DFT results

CuNbF₈ in P2₁/c, No. 14 was studied in r2SCAN+rVV10, where its modulus of rigidity equals 14 GPa and its Young's modulus equals 36 GPa.
Within DFT (r2SCAN), the (1 1 0) face of Rb₂SnP₂ in Ibam, No. 72 is found to have a specific surface energy of 0.2 J/m².
The (0 0 1) face of Nd₁₁Se₈S₈ in P4̄, No. 81 was studied in RPBE, where its RPBE ΔE_ads(*N) equals 0.71 eV.
Within DFT (r2SCAN), the (101̄1) face of Ho₃As₅O₁₂ in R3, No. 146 (remark: perhaps lowered by a distortion) is found to have a specific surface energy of 0.8 J/m².
Within RPBE, the (010) surface of CoGa2Al in Cmmm is found to have a RPBE ΔE_ads(*C) of 3.46 eV, an E_ads of CH₃ (RPBE) of 0.39 eV and a DFT-RPBE adsorption energy of atomic carbon minus that of CH₃ of 3.07 eV.
The (2 1 1) face of NbCu₃Po₄ in P4̄3m, No. 215 was studied in r2SCAN+rVV10 (remark: may be polar), where its specific surface energy equals 0.7 J/m².
Sc₃Hf₃Pd₂Al₄ in F4̄3m, No. 216 was studied in DFT (r2SCAN), where its magnetic moment per atom equals 0.3 μ_B/atom.
Within r2SCAN+rVV10, a neutral vacant aluminum site (Va_Al) in Na₃Al₃Sb₄ in I4̄3d, No. 220 (Al-rich) is found to have a formation enthalpy of 1.0 eV.
Within r2SCANh, ZnAlAsS in R3m is found to have a volume of 21 Å³/atom.
The (1 0 0) face of silicon diselenide in Fdd2, No. 43 (slab: large) was studied in the study of adsorption in HSE06 (starting from r2SCAN+D4's structures), where its CO adsorption energy (HSE06) equals -0.02 eV.
MgTa₆O₁₆ in Pm, No. 6 was studied in DFT (r2SCAN), where its magnetic moment per atom equals 0.0 μ_B/atom.
Ba3AuO4 in Pmma was studied in DFT (r2SCAN), where its volume equals 19 Å³/atom.
Within the study of adsorption in HSE06+D4 (starting from r2SCAN's structures), the (1 0 0) face of BeGa₂SiAs₄ in I4̄, No. 82 (slab: large) is found to have a CO adsorption energy (HSE06+D4) of -1.17 eV.
YCuMg₃S₅ in P3m1, No. 156 was studied in hybrid DFT (HSE06), where its calculated direct band gap equals 2.12 eV.
Within r2SCAN+D4, Ta52SiSe26 in P4 is found to have a formation energy per atom of -0.5 eV/atom.
Within r2SCAN+rVV10, sodium tetratitanate in P1̄, No. 2 is found to have a volume of 12 Å³/atom.
Within r2SCAN, harmonic, TiMn₂Co₄Sb₃ in I4̄m2, No. 119 is found to have a lowest Γ-point optical phonon frequency (r2SCAN, negative if imaginary) of 91 cm^-1, a max. phonon frequency at q = 0 (r2SCAN, without NAC) of 276 cm^-1, a lowest cell-doubling phonon frequency (r2SCAN, negative if imaginary) of 50 cm^-1, a r2SCAN most negative phonon frequency (0 if no imaginary modes) of 0 cm^-1, a max. phonon freq. (r2SCAN) of 279 cm^-1 and an average phonon frequency ⟨ω⟩ calculated with r2SCAN of 191 cm^-1.
Within DFT (r2SCAN), a neutral vacant oxygen site (Va_O) in bismuth orthoborate in P2₁/c, No. 14 (O-rich) is found to have a formation enthalpy of 4.8 eV.
In₃W₂O₄ in P2₁/m, No. 11 was studied in r2SCAN+rVV10, where its formation energy per atom equals -1.3 eV/atom.
Th₃Bi in P4/nmm, No. 129 (no spin) was studied in DFT (r2SCAN), where its mass density equals 11.28 g/cm^3, its E_coh equals 5.27 eV/atom and its electronic DOS g(EF) equals 0.973 per eV per atom.
Measurements on Ni2B (I4/mcm) find a volume of 8.82 Å³/atom (diffraction). Measurements on Ni2B (tetragonal, I4/mcm) find a formation enthalpy of -63.8 kJ/mol (298 K). dinickel boride in Fm3̄m, No. 225 was studied in a learned potential, on a structure that the potential relaxed and DFT didn't, where its MLIP-relaxed volume (no DFT relaxation) equals 9.37 Å³/atom, its formation energy from a machine-learning potential on its own relaxed structure without DFT relaxation equals -0.209 eV/atom and its ΔE_MLIP vs. competing phases (MLIP-relaxed, not DFT-relaxed) equals 77 meV atom⁻¹.
Cs₃VTe₄ in Pnma, No. 62 was studied in r2SCAN+rVV10, at 300 K with vibrations, where its equilibrium volume at 300 K (r2SCAN + phonons) equals 45.23 Å³/atom.
ZrCo₃ in Cmcm, No. 63 was studied in DFT (r2SCAN), where its magnetic moment per atom equals 1.0 μ_B/atom.
Zn₈Ta₇O₂₄(PO₄) in Pm, No. 6 was studied in r2SCANh, where its magnetic moment per atom equals 0.0 μ_B/atom.
Within hybrid DFT (HSE06), scandium disilicate in P4₃2₁2, No. 96 is found to have a calculated direct band gap of 6.59 eV.
Within DFT (PBEsol), Ta₉Sn₃N₄ in P6₃/mcm, No. 193 is found to have a mass density of 13.49 g/cm^3, an energy above the convex hull of competing phases of 93 meV atom⁻¹ and an electronic DOS g(EF) of 0.47 per eV per atom.
Within hybrid DFT (HSE06), Ba₃Hf₂O₇ in I4/mmm, No. 139 is found to have a volume of 16 Å³/atom.
ZnFe₃N₄ in P4̄3m, No. 215 was studied in DFT (r2SCAN), where its maximum on-site magnetic moment equals 3.09 μB, its μ_0M_s equals 0.00 T, its magnitude of the spin polarization at the Fermi level equals 0.00 % and its energy change from FM to the most stable non-FM ordering equals -330 meV per magnetic atom.
Within r2SCAN+rVV10, the (0 0 1) face of barium thorate in Pnma, No. 62 is found to have a specific surface energy of 1.1 J/m².
Within DFT (r2SCAN), Hf13Mo3N16 in R3m is found to have a volume of 11 Å³/atom.
Mn₃Al₂Ge₃O₁₂ in Ia3̄d, No. 230 was studied in r2SCAN+U (remark: the magnetic order is undecided), where its magnetic moment per atom equals 0.0 μ_B/atom.
Na₃Ge₃TaSi₂O₁₄ in P1, No. 1 was studied in DFT (r2SCAN), where its bulk modulus B equals 87 GPa.